First-principles data

Compound, Symmetry, Method, Result, experimental value
Tl5Sr4Ba, No. 123, DFT-r2SCAN, cell volume per atom 35.1 Å³/atom, -
In3Ni5Ge2, No. 63, DFT-r2SCAN, imaginary part of the dielectric constant due to interband transitions at 0.5 eV 44; imaginary part of the dielectric constant due to interband transitions at 0.75 eV 39; imaginary part of the dielectric constant due to interband transitions at 1 eV 31; imaginary part of the dielectric constant due to interband transitions at 1.25 eV 21; imaginary part of the dielectric constant due to interband transitions at 1.5 eV 18; imaginary part of the dielectric constant due to interband transitions at 2 eV 15, -
InYS3, No. 11, r²SCAN+SOC, energy separation of the spin-split valence bands 0.00 meV; spin-splitting parameter α of the valence band 0.00 eV Å; magnitude of the conduction-band spin splitting 0.00 meV; conduction-band spin-splitting coefficient α 0.00 eV Å, -
BaGeO3, P212121, DFT-r2SCAN, bulk modulus B0 56 GPa, -
OsMgAcO6, No. 149, DFT-r2SCAN, energy above hull (E_hull) 9 meV atom⁻¹; atomisation energy per atom 5.64 eV/atom; volumetric mass density 7.13 g/cm³; SOC-corrected formation energy -2.263 eV/atom, -
Rh4SnAs3, Imm2, DFT-r2SCAN, imaginary part of the dielectric constant due to interband transitions at 3 eV 14; imaginary part of the dielectric constant due to interband transitions at 5 eV 12, -
Ir2TiSr6O12, No. 12, DFT-HSE06, maximum magnitude of the atomic-sphere moment μ(Ir) 0.48 μB; maximum magnitude of the atomic-sphere moment μ(O) 0.25 μB, -
CdHgK2F6, No. 14, DFT-r2SCAN, mean net atomic charge of K from Bader analysis 0.90 e; mean net atomic charge of Hg from Bader analysis 1.32 e; mean net atomic charge of Cd from Bader analysis 1.49 e; mean net atomic charge of F from Bader analysis -0.77 e, -
Nb2VZn, P4/mmm, DFT-r2SCAN, absolute value of the nuclear quadrupole coupling constant of vanadium 2.00 MHz; highest V NQR frequency 0.428 MHz; EFG tensor eigenvalue Vzz for Zn -2.04 ×10²¹ V/m²; η of the EFG at Zn 0.00; absolute value of the nuclear quadrupole coupling constant of zinc 6.02 MHz; highest Zn NQR frequency 1.81 MHz, -
Sn6Mn6Ti, No. 191, DFT-r2SCAN, Sn 5p PDOS per atom integrated over occupied states 3.0; occupied Sn 5p band center relative to the Fermi level -3.32 eV, -
CaAg2CuF6, P21/c, DFT-r2SCAN, NV (300 K) 7.8e+20 cm^-3; VB1–VB2 splitting in the spin channel of the VBM 0.00 eV; energy separation between the spin-up and spin-down valence-band maxima 0.35 eV, -
Zr2TiC2, C2/m, DFT-r2SCAN, orbital-resolved DOS at EF for Zr 4d (eV⁻¹ per Zr atom) 0.40; orbital-resolved DOS at EF for Ti 3d (eV⁻¹ per Ti atom) 0.68; orbital-resolved DOS at EF for C 2p (eV⁻¹ per C atom) 0.083, -
CaTa2O11P2, No. 15, DFT-HSE06, calculated lowest direct bandgap 5.04 eV; bandgap calculated with spin–orbit coupling (SOC) 4.96 eV; calculated direct band gap with SOC 4.96 eV, -
AgCs4IBr2, No. 10, r²SCAN+rVV10, electron DOS effective mass 0.86 mₑ; 300 K effective density of conduction-band states NC 2e+19 cm^-3; energy offset of the second conduction band from the first 0.40 eV; hole effective mass 3.4 mₑ; hole DOS effective mass 4.9 mₑ; NV (300 K) 2.7e+20 cm^-3, -
La5Pt5Au2, C2/m, DFT-r2SCAN, dip position in the reflection spectrum 530 nm; reflectivity at the bottom of the spectral dip 41 %, -
C30H30N4O8, No. 2, r²SCAN+rVV10, electron DOS effective mass 4.0 mₑ; 300 K effective density of conduction-band states NC 2e+20 cm^-3; energy offset of the second conduction band from the first 0.22 eV; hole DOS effective mass 15 mₑ; NV (300 K) 1.4e+21 cm^-3; splitting of the top two valence bands 1.29 eV, -
Mo2ScO6, No. 4, r²SCAN+U, bulk modulus B0 215 GPa, -
C3H6N10O2, No. 7, r²SCAN+rVV10, cell volume per atom 9.8 Å³/atom, "volume 10.40 Å³/atom (153 K, diffraction)"
BiInAu3Sb, No. 11, DFT-r2SCAN, cell volume per atom 24.3 Å³/atom, -
KTl2InBr6, R-3, r²SCAN+rVV10, nearest-neighbour In–Br distance 2.68 Å; nearest-neighbour K–Br distance 3.18 Å; nearest-neighbour Tl–Br distance 3.34 Å, -
Sn2LaSb2, No. 63, r²SCAN+rVV10, EFG tensor eigenvalue Vzz for La 7.41 ×10²¹ V/m²; η of the EFG at La 0.56; absolute value of the nuclear quadrupole coupling constant of lanthanum 36.9 MHz; highest La NQR frequency 7.65 MHz, -
AlGa2PdSc4, No. 166, DFT-r2SCAN, ρλ product along the least favorable axis 19.7 ×10⁻¹⁶ Ω m², -
RuGd3, No. 62, DFT-r2SCAN, ρλ product along the least favorable axis 31.3 ×10⁻¹⁶ Ω m²; charge-current spin polarization Pj -6 %, -
CrYGe3, No. 194, DFT-r2SCAN, magnetization M 0.00 μB/atom, -